Calculated properties

Formula & Symmetry & Case & Method & Remark & Result & experiment \\
\hline
calcite-type FeBO3 & R-3c & - & DFT-PBEsol & not the ground state & volume 9.0 Å³/atom & volume = 8.95 Å³/atom (diffraction) \\
monoclinic SnSiO$_4$ & #14 & at a pressure of 5 GPa & DFT-PBEsol & - & unit-cell parameter a 5.226 Å; cell parameter along the b axis 4.522 Å; lattice parameter c 5.237 Å; ρ 6.062 g/cm3; avg. NN distance r$_{NN}$ 1.811 Å; d$_{min}$(Si–first shell) 1.734 Å & - \\
tetragonal KInSe$_2$ (potassium indium selenide) & #115 & - & DFT-PBEsol & - & enthalpy of formation -0.76 eV per atom & - \\
tetragonal Ba$_2$RuVO$_6$ (barium ruthenium vanadium oxide) & #123 & [110] axis strained by +2%, remaining dimensions unchanged & DFT-PBE & doubtful & near-E$_F$ spin polarization -7.20 % & - \\
fcc Pd & - & +1% uniaxial deformation along [111] & MEAM (force field) & - & volume 14.8 Å³/atom & unstrained Pd (Fm-3m): volume = 14.71 Å³/atom (diffraction) \\
orthorhombic Y-Zn-In compound YZnIn & #74 & - & DFT-PBEsol & - & DOS within ~0.2 eV of E$_F$ 0.801 states/eV per atom & - \\
orthorhombic Hf$_2$ZrVO$_8$ (hafnium zirconium vanadium oxide) & #65 & -2.4% equibiaxial strain in (001) & DFT (r2SCAN) & - & longest Zr–neighbour distance in the first coordination sphere 2.113 Å; perpendicular strain ε$_⊥$ along the (001) normal 1.880 % & - \\
MnBiBO4 & Cmce & - & PBE+U & - & unit-cell parameter a 11.86 Å; cell parameter along the b axis 10.53 Å; lattice parameter c 6.652 Å & - \\